Computed values

formula  symmetry  case  theory  remark  result  observed
In2GaAl3P6  P3m1  -  PBEsol  doubtful  mean electronic dielectric constant ε_∞ 9.438; directionally averaged lattice thermal conductivity κ_L at room temperature 27.76 W/m·K; κ_L perpendicular to c at room temperature 34.92 W/m·K; lattice thermal conductivity parallel to c (300 K) 13.43 W/m·K; directionally averaged lattice thermal conductivity at room temperature without isotope scattering 28.03 W/m·K; n_∞ (orientational average) 3.072  -
Ru3As7P5  #1  +3% uniaxial deformation along [010], cell otherwise fixed  r2SCAN  doubtful  mean electronic dielectric constant ε_∞ 18.07; n_∞ (orientational average) 4.251  -
LiYAuIn  #216  in the LiYAuAl lattice  PBEsol  doubtful  mean electronic dielectric constant ε_∞ 20.83; n_∞ (orientational average) 4.564  -
Cd2HgZn3S6  #156  +1% (10-10) biaxial strain  PBEsol  doubtful  mean electronic dielectric constant ε_∞ 6.941; n_∞ (orientational average) 2.635  -
LiYSTe  #156  -  r2SCAN  -  mean electronic dielectric constant ε_∞ 5.583; n_∞ (orientational average) 2.363; birefringence n_∥ − n_⊥ relative to the optic axis -0.385  -
Ba4SrN2S2  C2/m  -  PBEsol  doubtful  mean electronic dielectric constant ε_∞ 6.759; n_∞ (orientational average) 2.600  -
InGaAl2N3As  #8  -  PBEsol  doubtful  mean electronic dielectric constant ε_∞ 8.529; n_∞ (orientational average) 2.921  -
Si2GeS6  #43  -  r2SCAN  -  mean electronic dielectric constant ε_∞ 4.165; n_∞ (orientational average) 2.041  -
FrLaO2  #194  -  SG4  -  mean electronic dielectric constant ε_∞ 4.446; n_∞ (orientational average) 2.109; birefringence n_∥ − n_⊥ relative to the optic axis -0.071  -
RbCd2BO3BrCl  R3  -  GAM  -  mean electronic dielectric constant ε_∞ 2.552; n_∞ (orientational average) 1.597; birefringence n_∥ − n_⊥ relative to the optic axis 0.014  -
CsRbAu2O4  Amm2  -  r2SCAN  -  mean electronic dielectric constant ε_∞ 3.344; n_∞ (orientational average) 1.829  -
BaCa2As2  P-3m1  on the lattice of BaCa2P2  PBEsol  doubtful  mean electronic dielectric constant ε_∞ 7.741; n_∞ (orientational average) 2.782  -
Na4BrCl3  #38  -  PBEsol  -  mean electronic dielectric constant ε_∞ 2.127; n_∞ (orientational average) 1.458  -
GeO2  #15  -  PBEsol  -  mean electronic dielectric constant ε_∞ 3.213; n_∞ (orientational average) 1.792  GeO2 (P42/mnm): electronic permittivity = 4.1 (in the basal plane); GeO2 (amorphous): refractive index = 1.607 (at 589 nm)
Zn2SeSF2  #1  -  r2SCAN+D3(BJ)  -  mean electronic dielectric constant ε_∞ 3.519; n_∞ (orientational average) 1.876  -
NaYRuH6  #216  -  LDA  -  mean electronic dielectric constant ε_∞ 5.551; n_∞ (orientational average) 2.356; birefringence n_∥ − n_⊥ relative to the optic axis 0.000  -
KHIBr  #186  -  PBEsol  -  mean electronic dielectric constant ε_∞ 2.615; n_∞ (orientational average) 1.617; birefringence n_∥ − n_⊥ relative to the optic axis 0.315  -
BeZnCd2SeTe3  #38  -  r2SCAN  doubtful  mean electronic dielectric constant ε_∞ 7.252; n_∞ (orientational average) 2.693  -
Ba2LuO3F  #129  -  r2SCAN+D3(BJ)-ATM  -  mean electronic dielectric constant ε_∞ 3.522; n_∞ (orientational average) 1.877; birefringence n_∥ − n_⊥ relative to the optic axis -0.028  -
KRbRuS2Cl4  #119  -  LDA  doubtful  mean electronic dielectric constant ε_∞ 7.636; n_∞ (orientational average) 2.763  -
KSrHgP  #216  -  HLE16  -  mean electronic dielectric constant ε_∞ 11.21; n_∞ (orientational average) 3.349; birefringence n_∥ − n_⊥ relative to the optic axis 0.000  -
Sc4Ga3N7  R3m  on the lattice of Sc4In3N7  PBEsol  doubtful  mean electronic dielectric constant ε_∞ 10.77; n_∞ (orientational average) 3.282  -
CdAlInSeTe3  #1  -  PBEsol  doubtful  mean electronic dielectric constant ε_∞ 9.109; n_∞ (orientational average) 3.018  -
InBr  #225  -  PBEsol  doubtful  mean electronic dielectric constant ε_∞ 7.325; n_∞ (orientational average) 2.707  InBr (Cmcm): electronic permittivity = 6.5